Benchmark for C4H6ClN3O5 (Pca21)

Volume: calculated: r²SCAN+rVV10 9.69 Å³/atom | experiment: 9.95 Å³/atom (100 K, diffraction)